Computed values

formula  space group  case  method  remark  result  measured
trigonal CSi₃  #156  -  LDA  -  V/N 14.1 Å3/atom  -
tetragonal Al₃NSb₂  #119  -  r2SCAN+D3(BJ)  doubtful: it includes the strain energy of another functional's geometry  E_form -0.18 eV/atom  -
Hf2TiB6  R-3m  -  PBEsol  -  isotropic aggregate VP 8.066 km s⁻¹; S-wave velocity of the polycrystalline material 5.243 km s⁻¹; ΘD (elastic) 813.1 K  -
AlBPSb  P3m1  -  RPBE  -  orientationally averaged effective hole mass (harmonic average) 0.254 m₀  -
low cristobalite (SiO₂)  -  -  PBEsol  -  ΘD (elastic) 546.0 K  Debye temperature = 475 K (cristobalite, low-temperature limit)
tetragonal YScGa₂N₄  #99  lattice parameters set to YScIn₂N₄ values  PBEsol  doubtful: the gap is so narrow that the bands may be inverted  orientationally averaged effective hole mass (harmonic average) 0.243 m₀  -
graphite (C)  #194  -  rev-vdW-DF2  -  V/N 8.7 Å3/atom  volume = 8.82 Å³/atom (diffraction)
AlB2-type ScB₂  #191  sheared by +4.5% between the [112̄0] and [0001] axes  PBEsol  -  near-Fermi-level density of states (DOS, window half-width ≈ 0.2 eV) 0.308 states/eV per atom; average Fermi velocity 6.046 10⁵ m/s; ħω_p (directional average) 5.659 eV; direction-averaged resistivity scaling figure of merit (ρ0λ) 9.681 10⁻¹⁶ Ω m²; E_strain 12.05 meV atom⁻¹; τ_shear 8.796 GPa  -
tetragonal MoPd₃  #139  -  PBEsol  -  lowest Γ-point phonon frequency excluding acoustic modes (imaginary reported as negative) 145.8 1/cm; ρph(300 K) in the ab plane 11.50 μΩ cm; phonon-limited resistivity along the c axis at 300 K 36.15 μΩ cm; λe-ph 0.294; electron mean free path λ (300 K) 7.383 nm  -
MgAgAs-type YAuPb  -  -  PET-OMAD-S (machine-learned potential)  -  G_Hill 33.48 GPa; polycrystalline Young's modulus (Hill) 87.40 GPa; elastic modulus C11 110.2 GPa; elastic modulus C12 57.20 GPa; elastic modulus C44 39.15 GPa; νH 0.305  -
Li4BrCl3  Pm-3m  -  PBE  -  mixing energy relative to LiCl and LiBr in the Fm3̄m structure 11.27 meV atom⁻¹  -
rhombohedral InBP₂  #160  -  PBE  without LO-TO splitting  maximum zone-center phonon frequency (no LO-TO splitting) 715 1/cm  -
diamond cubic Si  #227  -  PBE  -  compression modulus 89 GPa  bulk modulus = 99 GPa (diamond)
rock-salt CsF  -  at 2 gigapascals  PBE  -  orientationally averaged effective hole mass (harmonic average) 1.857 m₀; G_Hill 11.02 GPa; polycrystalline Young's modulus (Hill) 29.51 GPa; elastic modulus C11 57.97 GPa; elastic modulus C12 17.01 GPa  CsF (Fm-3m) at ambient pressure: C11 = 50.8 GPa (300 K); CsF (NaCl structure, Fm-3m) at ambient pressure: shear modulus = 9.61 GPa (polycrystal, 298 K, Voigt-Reuss-Hill average of single-crystal constants, from single-crystal elastic constants), Young's modulus = 25.41 GPa (polycrystal, 298 K, Voigt-Reuss-Hill average of single-crystal constants, from single-crystal elastic constants), C12 = 13.8 GPa
LiZnP  F-43m  -  LDA  -  V/N 14.7 Å3/atom  volume = 16.08 Å³/atom (diffraction)
tetragonal ordered In₀.₅Ga₀.₅P  #123  -  PBE  -  V/N 19.6 Å3/atom  -
trigonal YGaN₂  #156  biaxial ε∥ = -2%, (0001) plane  PBEsol  -  strain component in the direction normal to (0001) 2.229 %  -
hexagonal ScAgO₂  #194  -  PBEsol  -  CBM effective mass 0.58 m₀  -
antifluorite Na₂S  #225  -  PBEsol  -  V/N 23.0 Å3/atom  volume = 23.39 Å³/atom (diffraction)
monoclinic Cu₃ScGa₂O₆  #12  -  PBEsol  -  E_form -1.72 eV/atom  -
tetragonal SiS2  I-42d  -  PBEsol on HSE06 bands + SOC  -  in-plane (ab) hole mobility at 300 K 23.84 cm2/V·s; hole mobility μh along [001] at 300 K 22.14 cm2/V·s; average μh in the strain plane at 300 K 23.84 cm2/V·s; mobility of holes along the normal to the strained plane at T = 300 K 22.14 cm2/V·s  -
B3 BeS  -  -  PBEsol  without LO-TO splitting  maximum zone-center phonon frequency (no LO-TO splitting) 578 1/cm  -
orthorhombic PtRu₃  #47  -  r2SCAN  -  calculated bandgap 0.00 eV  -
hexagonal InPd₂Sb  #187  -  PBEsol  without LO-TO splitting  maximum zone-center phonon frequency (no LO-TO splitting) 216 1/cm  -